Calculated properties

Compound  Symmetry  Case  Theory  Remark  Result  measured
delafossite copper scandium oxide  No. 166  -  DFT (PBEsol)  -  enthalpy of formation -2.44 eV/atom  -
Mg3SnSi2O8  C2/m  +2% biaxial strain in the (100) plane, other dimensions held  mTASK  -  calculated direct gap E_g,dir 3.956 eV  -
Ga3LiCa  No. 119  -  HSE06 hybrid DFT  without LO-TO splitting  highest-frequency Γ mode without LO–TO splitting 374 cm-1  -
NiPt3Fe4  No. 12  -  PET-OMat-S (machine-learned potential)  -  enthalpy of formation -0.20 eV/atom  -
Cu2Ta  No. 139  -  HSE06 hybrid DFT  -  lowest ω_opt(Γ) (< 0 if imaginary) 136.7 cm-1  -
BiLi  No. 194  -  SevenNet-l3i5 (machine-learned potential)  -  energy per atom referenced to the P4/mmm structure 190.2 meV/atom  -
PbCuF4  C2/m  -  SevenNet-0 (machine-learned potential)  -  G_VRH 17.50 GPa; Young's modulus (Voigt–Reuss–Hill average) 45.86 GPa; ν_H 0.310; longitudinal sound velocity v_l (polycrystalline) 3.258 km/s; transverse acoustic velocity v_T in polycrystalline form 1.709 km/s; Θ_D (elastic) 225.7 K  -
CaAl2ZrO6  P4/mmm  -  MACE-MPA-0 (machine-learned potential)  -  enthalpy of formation -3.03 eV/atom  -
MnNaRbH6  No. 216  -  TASK  doubtful  directional harmonic mean hole mass ⟨1/m_h*⟩⁻¹ 3.671 m0  -
OsNaCsO4  No. 82  -1% strain applied along the [001] axis  HSE06 hybrid DFT  -  CBM effective mass 4.28 m0  -
Mo2S3  P21/m  +2.25% biaxial strain in the (001) plane  GFN1-xTB (tight binding)  doubtful: it relaxed to a cell whose proportions differ from the given one's by over 8%  volume per atom 19.2 Å³ per atom  unstrained Mo2S3 (P21/m): volume 16.48 Å³/atom (diffraction)
ZrIn2Cl6  No. 162  -  vdW-DF-cx  -  volume per atom 29.9 Å³ per atom  -
Pt6Eu2Si  No. 12  -  DFT (PBEsol)  -  total magnetic moment per atom 1.47 μB/atom  -
Rb2SbSeCl5  No. 107  sheared by +1.12% between the [110] and [001] axes  DFT (PBEsol)  -  total energy per atom referenced to zero strain 0.088 meV/atom; shearing stress (τ) 0.087 GPa  -
tetragonal magnesium fluoride  -  (001) biaxial strain, ε_∥ = -3%, ε_⊥ = 0  HSE06@PBE  -  calculated energy gap 9.84 eV  unstrained MgF2 (P42/mnm): band gap 12.0 eV
MgSr2Te3  No. 164  -  r2SCAN meta-GGA  -  stiffness matrix element C13 26.19 GPa; stiffness matrix element C33 68.40 GPa; stiffness matrix element C44 26.21 GPa; ν_H 0.270; longitudinal sound velocity v_l (polycrystalline) 3.758 km/s; transverse acoustic velocity v_T in polycrystalline form 2.110 km/s  -
NOClF4  No. 108  -  r2SCAN50  -  calculated energy gap 7.56 eV  -
Cd5Ru6P  No. 71  at 10 GPa  BEEF-vdW  -  total magnetic moment per atom 0.21 μB/atom  -
Bi2NiRuTi2  No. 122  same cell size and shape as Zr2RuNiBi2  LC-ωPBE  -  calculated direct gap E_g,dir 4.363 eV; G_VRH 50.18 GPa; Young's modulus (Voigt–Reuss–Hill average) 129.8 GPa; stiffness matrix element C11 188.9 GPa; stiffness matrix element C12 61.13 GPa; stiffness matrix element C13 62.60 GPa  -
C8H4N2  No. 14  -  r2SCAN+D3(BJ)  -  calculated energy gap 3.45 eV  -
Au4Pd4Mg  No. 139  -  DFT (PBEsol)  -  volume per atom 15.7 Å³ per atom  -
Sr2Zn4GeSi3  P-4m2  +1% biaxial strain in the (001) plane  DFT (PBEsol)  -  density of states within about 0.2 eV of the Fermi energy 0.207 states/eV per atom; total energy per atom referenced to zero strain 1.645 meV/atom; half-trace of the in-plane stress tensor (compression negative) 1.348 GPa  -
CS2  Cmce  at 1 GPa  rev-vdW-DF2  doubtful: two programs disagree under rev-vdW-DF2  CBM effective mass 0.77 m0  -
C9H9ClO3  No. 4  -  r2SCAN+D3(BJ)  -  directional harmonic mean hole mass ⟨1/m_h*⟩⁻¹ 2.709 m0  -
CoAg  R-3m  +0.8% biaxial strain in the (0001) plane  EAM (force field)  -  total energy per atom referenced to zero strain 1.497 meV/atom; half-trace of the in-plane stress tensor (compression negative) 2.070 GPa  -
AuCs3Ge4  No. 59  -  DFT (PBEsol)  -  enthalpy of formation -0.30 eV/atom  -
Sn7SiC4  P3m1  -  HSE06 hybrid DFT  -  density of states within about 0.4 eV of the Fermi energy 0.235 states/eV per atom  -
FeZnLiO3  No. 5  -  r2SCAN meta-GGA  doubtful  directional harmonic mean hole mass ⟨1/m_h*⟩⁻¹ 1.198 m0  -
Fe2PtPdNi4  P4/mmm  -  EAM (force field)  -  volume per atom 11.9 Å³ per atom  -
KLaHf2O6  Amm2  -  DFT (PBEsol)  -  calculated energy gap 3.48 eV  -
SbSeCl  No. 6  -  HSE06+D3(BJ)  doubtful: it includes the strain energy of another functional's geometry  energy difference ΔE with respect to the P21/m ordered configuration 148.4 meV/atom  -
Pt2NiTi3  R3m  -  PET-OMat-S (machine-learned potential)  -  stiffness matrix element C11 136.3 GPa; stiffness matrix element C12 149.1 GPa; stiffness matrix element C13 114.6 GPa; stiffness matrix element C33 159.9 GPa; stiffness matrix element C44 6.34 GPa  -